Calculated properties

When trigonal FeCoSi in P3m1 is calculated with MGGAC, the near-Fermi-level density of states (DOS, window half-width ≈ 0.2 eV) is 0.251 states/eV per atom, the near-EF spin polarization is 78.01 % and the maximum local spin moment is 2.925 Bohr magnetons. We ran optPBE-vdW on trigonal NbSn3Se6Te2 in P3m1 and found that its E_f is -0.23 eV atom⁻¹. When hexagonal ZrNi7 in P-6m2 is calculated with PBEsol, the E_f is -0.15 eV atom⁻¹. We ran LDA on Rb2TaBr6 in Fm-3m and found that its near-Fermi-level density of states (DOS, window half-width ≈ 0.2 eV) is 0.975 states/eV per atom. When trigonal ordered Mg0.5Zn0.5S in P3m1 is calculated with PBEsol, the a-axis lattice constant is 3.893 Å, the lattice parameter c is 6.364 Å, the density is 3.058 g/cm³ and the average distance from each atom to its closest neighbor is 2.353 Å. When cubic CrCl3 in Pm-3m is calculated with PBEsol, the atomic volume is 18.8 Å3/atom. Experimentally, CrCl3 (P3212) has a volume of 22.60 Å³/atom (diffraction). We ran WC on rhombohedral CuGaTi2Se6 in R3 (remark: doubtful: it includes the strain energy of another functional's geometry) and found that its E_f is -0.74 eV atom⁻¹. When rhombohedral AgI3 in R-3m is calculated with PBEsol, the atomic volume is 37.6 Å3/atom. When Rh4InAl3 in P4/mmm (-1% biaxial strain in the (001) plane) is calculated with PET-OMAD-S (machine-learned potential), the atomic volume is 13.9 Å3/atom. When Fe2Al3Sn in Fd-3m is calculated with r2SCAN, the near-Fermi-level density of states (DOS, window half-width ≈ 0.4 eV) is 0.662 states/eV per atom. When hexagonal IrNi5 in P-62m (at 8 gigapascals) is calculated with v2-sregTM, the near-Fermi-level density of states (DOS, window half-width ≈ 0.2 eV) is 1.371 states/eV per atom, the near-EF spin polarization is -57.73 % and the maximum local spin moment is 0.737 Bohr magnetons. When orthorhombic Ba3Sn5 in Cmcm ((001) in-plane biaxial strain of +2%) is calculated with PBEsol+D3, the atomic volume is 34.0 Å3/atom. In experiments on unstrained Ba3Sn5 (Cmcm), the volume is 34.51 Å³/atom (diffraction). We ran MACE-MPA-0 (machine-learned potential) on tetragonal RhCo2Ni2Al5 in P4/mmm and found that its min. optical phonon freq. at Γ (imag. as negative) is 87.03 cm⁻¹. We ran MACE-MPA-0 (machine-learned potential) on V8CrFe3 in C2/m and found that its E_f is -0.07 eV atom⁻¹. We ran r2SCAN on Cd4OTe3 in P3m1 and found that its atomic volume is 30.2 Å3/atom. We ran PBEsol on stannite-type Cu2HgGeS4 ([100] axis strained by +2%, remaining dimensions unchanged) and found that its calculated electronic band gap is 0.00 eV. Experimentally, unstrained Cu2HgGeS4 (high-temperature orthorhombic, Pmn21) has a band gap of 1.6 eV. When triclinic C14H16N2O6 in P-1 (at 4 gigapascals) is calculated with r²SCAN+D3(BJ), the atomic volume is 7.3 Å3/atom. When cubic ZrCu3S4 in P-43m is calculated with LDA, the atomic volume is 19.6 Å3/atom. When monoclinic CoCu11 in C2/m (biaxially strained by +4.5% in the (010) plane, cell otherwise fixed) is calculated with SevenNet-0 (machine-learned potential), the strain energy is 39.21 meV atom⁻¹ and the direction-averaged in-plane stress σip (positive for tension) is 10.43 GPa. When Mn8CoNi3Al4 in P-43m is calculated with PBEsol+DMFT, the largest screened d-shell local moment in the paramagnetic phase is 2.558 Bohr magnetons and the largest equal-time local magnetic moment of any d shell is 2.985 Bohr magnetons. We ran PET-OMat-S (machine-learned potential) on orthorhombic Ni3Au2AgBi2 in Amm2 and found that its atomic volume is 18.4 Å3/atom. We ran PBEsol on cubic ordered HgSe0.75S0.25 in P-43m and found that its E_f is -0.19 eV atom⁻¹. We ran GLLB-SC on trigonal Hf2SnS2Se4 in P3m1 and found that its orientationally averaged effective hole mass (harmonic average) is 0.313 m0. We ran HSE06 on orthorhombic PbSn2HgTe4 in Cmmm and found that its calculated electronic band gap is 0.00 eV.